eta-Hf3N2 (R-3m), +2% uniaxial strain along [0001], other dimensions held | MACE-MPA-0 (machine-learned potential) | strain energy per atom 5.892 meV atom⁻¹ | tension-positive uniaxial stress 6.613 GPa
Hf2S2SeTe (P3m1) | r2SCAN+rVV10 | average volume per atom 25.3 Å3/atom
hexagonal GaN | r2SCAN meta-GGA | isotropic shear modulus μ (Hill approximation) 114.7 GPa | Young's modulus (Voigt–Reuss–Hill average) 288.2 GPa | single-crystal elastic constant C11 362.9 GPa | single-crystal elastic constant C12 131.1 GPa | single-crystal elastic constant C13 94.96 GPa [experimental value: shear modulus = 121 GPa (hexagonal, Voigt average of measured single-crystal stiffnesses), Young's modulus = 308 GPa (single crystal), C11 = 390 GPa (wurtzite), C12 = 145 GPa (single crystal, 300 K), C13 = 106 GPa (wurtzite)]
Ni2PtCoMn4 (P4mm, no. 99) | DFT (PBE) | E_form -0.11 eV atom⁻¹
Zr3HfO8 (P-42m, no. 111), +2% (001) biaxial strain | DFT (PBEsol) (remark: doubtful: the result may have an error that comes from the set-up or the analysis) | longest center-to-vertex distance in the Zr coordination polyhedron 2.347 Å
Pb3Si4Ge7 (Cm, no. 8) | DFT (PBE) | E_form 0.19 eV atom⁻¹
AlInO3 (P63/mmc), on the lattice of ScInO3 | HSE06 hybrid DFT | calculated electronic band gap 2.81 eV
Cu2GaAlO4 (P2/m) | GW (G0W0 from PBE) | calculated minimum direct band gap 2.456 eV
LuGe2 (Cmmm, no. 65), +2% biaxial strain parallel to (100), zero out-of-plane strain | SevenNet-l3i5 (machine-learned potential) (remark: doubtful: it relaxed to a cell whose proportions differ from the given one's by over 8%) | strain energy per atom 7.498 meV atom⁻¹ | mean in-plane stress (negative in compression) 2.823 GPa
In8TeSSe6 (R3m, no. 160) | PBEsol+D3(BJ) (remark: doubtful: the gap is so narrow that the bands may be inverted) | conduction-band effective mass 0.07 m0
SbF3 (Pm-3m, no. 221) | DFT-LDA (remark: doubtful) | lowest zone-center optical phonon frequency (negative if imaginary) -187.4 cm-1
Janus PtSSe (P3m1) | PBE+D3(BJ) | isotropic shear modulus μ (Hill approximation) 47.88 GPa | Young's modulus (Voigt–Reuss–Hill average) 116.5 GPa | single-crystal elastic constant C11 211.3 GPa | single-crystal elastic constant C12 63.79 GPa | single-crystal elastic constant C13 39.25 GPa | single-crystal elastic constant C33 54.19 GPa
TeO2 (P2_12_12_1, no. 19) | SCAN (remark: doubtful: it includes the strain energy of another functional's geometry) | E_form -1.15 eV atom⁻¹ [experimental value: TeO2 (P43212): formation enthalpy = -322.7 kJ/mol (298.15 K)]
Ga4TeSe2S (P3m1, no. 156) | SevenNet-l3i5+D3(BJ) (machine-learned potential) | lowest zone-center optical phonon frequency (negative if imaginary) 15.33 cm-1
CuIn2O4 (Fd-3m) | MACE-MPA-0 (machine-learned potential) | isotropic shear modulus μ (Hill approximation) 41.21 GPa | Young's modulus (Voigt–Reuss–Hill average) 109.9 GPa | single-crystal elastic constant C11 150.8 GPa | single-crystal elastic constant C12 90.18 GPa | single-crystal elastic constant C44 50.63 GPa | Poisson's ratio (Hill) 0.334
LaScSi2O7 (C2, no. 5) | DFT (PBEsol) | mean distance d_avg of the 6 nearest atoms from the La site 2.424 Å
B2NAs (Pm, no. 6), shear strain of +3% between the [001] and [010] directions | DFT (PBEsol) | density of states N(E) averaged over approximately EF ± 0.4 eV 0.139 states/eV per atom | strain energy per atom 4.095 meV atom⁻¹ | shear stress τ 4.315 GPa
rutile GeO2 | MACE-MPA-0 (machine-learned potential) | isotropic shear modulus μ (Hill approximation) 129.6 GPa | Young's modulus (Voigt–Reuss–Hill average) 320.9 GPa | single-crystal elastic constant C11 275.3 GPa | single-crystal elastic constant C12 139.3 GPa | single-crystal elastic constant C13 146.5 GPa | single-crystal elastic constant C33 474.8 GPa [experimental value: shear modulus = 150.8 GPa (rutile structure, 298 K, isotropic average), Young's modulus = 378 GPa (tetragonal), C11 = 337.2 GPa (rutile structure, 298 K), C12 = 188.2 GPa (single crystal, ultrasonics), C13 = 187.4 GPa (single crystal, ultrasonics), C33 = 599.4 GPa (rutile structure, 298 K)]
3C-SiC, under uniaxial strain of -1.5% in the [001] direction | SCAN | harmonic mean of the directional hole effective masses 0.475 m0 | strain energy per atom 2.571 meV atom⁻¹ | tension-positive uniaxial stress -5.122 GPa [experimental value: unstrained SiC (3C, F-43m): hole mass = 0.45 m_e]
Sn2S3Se (Cm), +0.75% biaxial strain in the (100) plane | PBE+D3(BJ) (remark: doubtful) | static relative permittivity 17.3
Ga3InN2As2 (Pm, no. 6), under uniaxial strain of +1% in the [010] direction | r2SCAN meta-GGA | density of states N(E) averaged over approximately EF ± 0.2 eV 0.096 states/eV per atom | strain energy per atom 0.620 meV atom⁻¹ | tension-positive uniaxial stress 1.120 GPa
TaAlO4 (Cmc2_1, no. 36) | PBEsol0 | calculated electronic band gap 5.60 eV
Ga2InP3 (P3m1, no. 156) | GFN1-xTB (tight binding) | single-crystal elastic constant C44 31.12 GPa | Poisson's ratio (Hill) 0.289 | Vickers hardness HV from an empirical formula 5.263 GPa | polycrystalline P-wave velocity 5.357 km s⁻¹ | transverse wave speed cT in a polycrystalline solid 2.917 km s⁻¹ | Debye temperature from elastic constants 338.4 K
Se (P3_121, no. 152) | PBEsol+D3 | average volume per atom 24.1 Å3/atom [experimental value: volume = 26.10 Å³/atom (diffraction)]